{"formula": "ZrTiSi2", "sg": "Pmmm", "case": "at 8 GPa", "xc": "r2SCAN meta-GGA", "maximum first-shell bond length around titanium [angstrom]": 2.864, "relative volume change [%]": -5.755}
{"formula": "B₂NP", "sg": "P3m1, #156", "xc": "r²SCAN+D3(BJ)", "ΔEf [eV per atom]": -0.03}
{"formula": "Li₂ClBr", "sg": "P3m1, #156", "case": "+2% (0001) biaxial strain, out-of-plane dimension fixed", "xc": "r2SCAN meta-GGA", "remark": "without LO-TO splitting", "highest phonon wavenumber at q = 0 (without LO–TO splitting) [cm-1]": 351}
{"formula": "kesterite MgCu₂SnS₄", "case": "+1.5% uniaxial deformation along [001]", "xc": "CHGNet 0.3.0 (machine-learned potential)", "strain energy [meV/atom]": 0.185, "longitudinal stress in uniaxial tension (+) or compression (−) [GPa]": 0.191}
{"formula": "Hg2CrO4", "sg": "C2/c", "xc": "MS2", "remark": "doubtful: it includes the strain energy of another functional's geometry", "ΔEf [eV per atom]": -1.06}
{"formula": "MgGeO₃ (magnesium metagermanate)", "sg": "C2/m, #12", "xc": "DFT (PBEsol)", "volume per atom [Å³ per atom]": 10.1, "lab value": "MgGeO3 (C2/c): volume 10.88 Å³/atom (293 K, diffraction)"}
{"formula": "KInCu₂O₄", "sg": "Amm2, #38", "xc": "DFT (PBE)", "remark": "doubtful: it includes the strain energy of another functional's geometry", "ΔEf [eV per atom]": -0.78}
{"formula": "ZrVCN", "sg": "P4/mmm, #123", "case": "using the ZrNbCN cell parameters", "xc": "WC", "remark": "doubtful", "magnetic moment per atom [μ_B/atom]": 0.12}
{"formula": "CuFeV4O12", "sg": "P-1", "case": "+0.5% uniaxial strain along [100]", "xc": "DFT-LDA", "maximum first-shell bond length around oxygen [angstrom]": 2.003, "mean transverse strain ε_trans [%]": 0.089}
{"formula": "CaSrHf₂O₆", "sg": "Pmm2, #25", "xc": "MACE-MPA-0 (machine-learned potential)", "volume per atom [Å³ per atom]": 14.2}
{"formula": "RuNbO₄", "sg": "Cmmm, #65", "xc": "AM05", "average DOS within approximately ±0.2 eV of the Fermi level [states/eV per atom]": 0.654}
{"formula": "Ni", "sg": "Fm-3m", "xc": "DFT (PBEsol)", "magnetic moment per atom [μ_B/atom]": 0.65, "lab value": "saturation moment per atom 0.604 μB (fcc)"}